Computed values

Q: What does DFT-PBEsol give for Li3 O2 (R-3m, No. 166) (remark: doubtful)?
A: The V/N is 14 Å^3/atom.

Task: estimate the PET-OMat-S (machine-learned potential) result for Ag1 Cs1 S3 (C2/c, No. 15).
Answer: V/N 31 Å^3/atom

Task: estimate the SevenNet-l3i5 (machine-learned potential) result for Cu1 Sb2 Sn1 (I-42d, No. 122).
Answer: V/N 30 Å^3/atom

Q: What does rigid-ion Morse (force field) give for delafossite copper aluminum oxide (R-3m, No. 166)?
A: The V/N is 10 Å^3/atom.
Experimentally, CuAlO2 (R-3m) has a volume of 10.04 Å³/atom (diffraction).

Q: What does MACE-MPA-0 (machine-learned potential) give for Co2 Fe1 Ni2 Pt1 (P4mm, No. 99)?
A: The V/N is 12 Å^3/atom.

Task: estimate the DFT (LDA) result for C13H6F3I2N (P212121, No. 19) (pressure: 2 GPa).
Answer: V/N 11 Å^3/atom
When C13H6F3I2N (P212121) at ambient pressure is measured, the volume is 13.91 Å³/atom (120 K, diffraction).

Task: estimate the DFT (r2SCAN) result for Mo1 O4 Pt1 (P-1, No. 2).
Answer: V/N 11 Å^3/atom

Task: estimate the DFT (r2SCAN) result for Cd1 Pb2 S5 Sn2 (R-3m, No. 166) ((0001) plane strained biaxially by -0.5%).
Answer: V/N 24 Å^3/atom

Task: estimate the DFT-PBEsol result for VPd2 (Immm) (-2% biaxial strain in the (010) plane).
Answer: V/N 14 Å^3/atom
Experimentally, unstrained VPd2 (Immm) has a volume of 14.18 Å³/atom (diffraction).

Task: estimate the DFT-PBEsol result for Co1 Ni9 Pd2 (P4/mmm, No. 123).
Answer: V/N 11 Å^3/atom

Q: What does MACE-MPA-0+D3(BJ) (machine-learned potential) give for C2 Hg1 N2 (I-42d, No. 122) (remark: doubtful: it relaxed to a cell whose proportions differ from the given one's by over 8%)?
A: The V/N is 21 Å^3/atom.
In the lab, it shows a volume of 20.90 Å³/atom (diffraction).

Q: What does DFT-PBEsol give for ordered GeS0.25Se0.75 (Cmmm, No. 65)?
A: The V/N is 21 Å^3/atom.

Q: What does DFT-PBEsol give for Ag1 Co7 Ta4 (R-3m, No. 166) (-3% strain applied along the [1-100] axis)?
A: The V/N is 13 Å^3/atom.

Task: estimate the DFT-PBEsol result for Al3 As2 In1 P2 (Cmm2, No. 35).
Answer: V/N 23 Å^3/atom

Q: What does DFT-PBEsol give for Al3 La1 Pd4 (C2/m, No. 12) ((0001) plane strained biaxially by +1%) (remark: doubtful: it relaxed to a cell whose proportions differ from the given one's by over 8%)?
A: The V/N is 17 Å^3/atom.

Task: estimate the DFT (r2SCAN) result for In1 La2 Ni4 Si3 (P-4m2, No. 115).
Answer: V/N 17 Å^3/atom

Q: What does DFT (r2SCAN) give for Au2MnSiSe4 (I-42m)?
A: The V/N is 24 Å^3/atom.

Q: What does DFT-PBEsol give for N6 Zn1 (C2, No. 5) (pressure: 2 GPa)?
A: The V/N is 13 Å^3/atom.

Q: What does DFT-PBEsol give for Al2 Co2 W1 (I4/mmm, No. 139)?
A: The V/N is 13 Å^3/atom.

Task: estimate the DFT (LDA) result for Cd3 Mg3 S2 Te4 (P3m1, No. 156).
Answer: V/N 29 Å^3/atom

Task: estimate the rigid-ion Morse (force field) result for Ba2 O7 Sn2 Sr1 (I4/mmm, No. 139) (pressure: 10 GPa).
Answer: V/N 14 Å^3/atom

Task: estimate the DFT-PBEsol result for Ag1 Cu3 Mo2 Nb2 (P4mm, No. 99).
Answer: V/N 15 Å^3/atom

Task: estimate the MACE-MPA-0 (machine-learned potential) result for A15 V3Ir ((110) plane strained biaxially by +2.4%).
Answer: V/N 14 Å^3/atom
Measurements on unstrained V3Ir (Pm-3n) find a volume of 13.70 Å³/atom (diffraction).

Task: estimate the GFN1-xTB (tight binding) result for Pb4SnSe5 (R-3m).
Answer: V/N 25 Å^3/atom

Task: estimate the PET-OMAD-S (machine-learned potential) result for Se4 V1 Y1 (I41/a, No. 88).
Answer: V/N 24 Å^3/atom

Task: estimate the DFT (r2SCAN) result for ScAgIn2 (P4/mmm) (P4/mmm order with 33% unlike pairs).
Answer: V/N 21 Å^3/atom

Task: estimate the DFT (LDA) result for rutile WO2 (P42/mnm).
Answer: V/N 11 Å^3/atom
In the lab, WO2 (P21/c) shows a volume of 11.09 Å³/atom (diffraction).

Task: estimate the DFT-PBEsol result for Co3 Ni2 Ru3 (Immm, No. 71).
Answer: V/N 11 Å^3/atom

Q: What does DFT (r2SCAN) give for Mo4Au3O12 (Im-3) (-1% biaxial strain in the (001) plane)?
A: The V/N is 12 Å^3/atom.

Q: What does DFT-PBEsol give for Co3 Fe3 Pd2 (P4mm, No. 99) (pressure: 12 GPa)?
A: The V/N is 11 Å^3/atom.

Q: What does DFT-PBEsol give for Ga1 N4 Sc1 Y2 (Pmmm, No. 47)?
A: The V/N is 13 Å^3/atom.

Q: What does DFT (r2SCAN) give for scrutinyite (lead dioxide) (pressure: 4 GPa)?
A: The V/N is 13 Å^3/atom.
Experimentally, PbO2 (Pbcn) at ambient pressure has a volume of 13.49 Å³/atom (diffraction).